Simulation summary

cinnabar (mercury(II) sulfide), +1.6% (11-20) biaxial strain
functional: PBEsol+D3
remark: without LO-TO splitting
highest phonon wavenumber at q = 0 (without LO–TO splitting): 314 cm-1
lab value: unstrained HgS (P3121): highest zone-centre phonon 342 cm⁻¹ (Raman and infrared spectroscopy)

rhombohedral GeBi2Se4 (R3m)
functional: DFT-r2SCAN
remark: doubtful: it includes the strain energy of another functional's geometry
formation energy: -0.32 eV atom⁻¹

hexagonal barium magnesium telluride BaMg3Te4 (P63/mmc)
functional: DFT-r2SCAN
calculated lowest direct band-gap energy E_dir: 1.879 eV

orthorhombic AtBr3 (Cmc21)
functional: rVV10
ρ: 5.270 g/cc
avg. NN distance r_NN: 2.776 Å
lattice parameter a: 7.048 Å
b-axis lattice constant: 9.382 Å
lattice constant c: 8.571 Å
first-shell ⟨d⟩ at the Br site: 2.879 Å

cubic Hf-Fe-Au compound HfFe4Au (F-43m)
functional: DFT-r2SCAN
formation energy: -0.15 eV atom⁻¹

orthorhombic Zr-Zn-Al compound Zr2ZnAl (Cmmm)
functional: MS-PBEl
average DOS within approximately ±0.2 eV of the Fermi level: 0.696 states/eV per atom
mean Fermi speed: 3.454 10⁵ m/s

Mg2Si (Fm-3m), +2% biaxial strain in the (111) plane
functional: DFT-r2SCAN
cell volume per atom: 21.8 Å³/atom
lab value: unstrained Mg2Si (Fm-3m): volume 21.22 Å³/atom (diffraction)

trigonal Ga8N5P3 (P3m1)
functional: DFT-HSE06
calculated energy gap: 0.00 eV

MoVS2Se2 (P-6m2)
functional: HSE06+D3(BJ)
total magnetic moment per atom: 0.17 μB per atom

trigonal vanadium manganese gallium carbide VMn3Ga2C2 (P3m1)
functional: DFT-r2SCAN
lattice parameter a: 2.908 Å
lattice constant c: 12.58 Å
ρ: 6.837 g/cc
avg. NN distance r_NN: 2.161 Å

hexagonal Co-Pt compound CoPt5 (P-62m)
functional: DFT-r2SCAN
remark: doubtful: the run may have ended in a false, metastable or unconverged electronic or spin state
formation energy: -0.01 eV atom⁻¹

trigonal Er3As2S (P-3m1), cell parameters taken from Sc3As2S
functional: SevenNet-l3i5 (machine-learned potential)
remark: without LO-TO splitting
highest phonon wavenumber at q = 0 (without LO–TO splitting): 305 cm-1

tetragonal potassium sodium copper oxide KNa2CuO2 (I4mm)
functional: DFT-PBEsol
formation energy: -1.13 eV atom⁻¹

hexagonal Al2CN2O2 (P63/mmc)
functional: revTPSS
remark: doubtful: it includes the strain energy of another functional's geometry
formation energy: -1.57 eV atom⁻¹

orthorhombic Nb-V-Al compound NbVAl (Imma)
functional: PBEsol+DMFT
largest lasting magnetic moment of any d shell in the paramagnetic regime: 0.286 μ_B
instantaneous d-shell moment (maximum over sites): 1.912 μ_B
mass enhancement m*/m: 1.229

cubic V-Fe-Co-In compound VFeCoIn (F-43m)
functional: SevenNet-l3i5 (machine-learned potential)
remark: not the ground state
formation energy: 0.05 eV atom⁻¹

monoclinic calcium hafnium niobium antimonide Ca2HfNbSb4 (P2/m)
functional: DFT-PBEsol
formation energy: -0.58 eV atom⁻¹

tetragonal CuFeSe2 (copper iron diselenide) (P-4m2), cell parameters taken from MnFeSe2
functional: DFT (LDA)
total magnetic moment per atom: 0.72 μB per atom

Ba2SeF2 (I4/mmm)
functional: DFT-HSE06
remark: doubtful
hole effective mass (harmonic mean over directions): 1.060 m0

cubic Hf-Pd-Ag-Al compound HfPdAgAl (F-43m)
functional: sX-LDA
average DOS within approximately ±0.2 eV of the Fermi level: 0.308 states/eV per atom
mean Fermi speed: 6.374 10⁵ m/s

rhombohedral Y-Ni-Ga compound YNiGa2 (R-3m)
functional: HSE12
lowest optical-branch frequency at the BZ center (negative for an imaginary mode): 108.2 cm-1

tetragonal Ti-Ir-Ag compound Ti4IrAg (P4/mmm), under 2 GPa pressure
functional: DFT-r2SCAN
lattice parameter a: 3.005 Å
lattice constant c: 10.69 Å
ρ: 8.462 g/cc
avg. NN distance r_NN: 2.739 Å
shortest bond length from Ti to its first coordination sphere: 2.669 Å
maximum first-shell bond length around titanium: 3.401 Å

trigonal Ga4NP2Sb (P3m1), uniaxial [1-100] strain of -2%
functional: DFT-r2SCAN
remark: without LO-TO splitting
highest phonon wavenumber at q = 0 (without LO–TO splitting): 603 cm-1

monoclinic yttrium lithium sulfide YLiS2 (P2/m)
functional: DFT-PBEsol
hole effective mass (harmonic mean over directions): 0.600 m0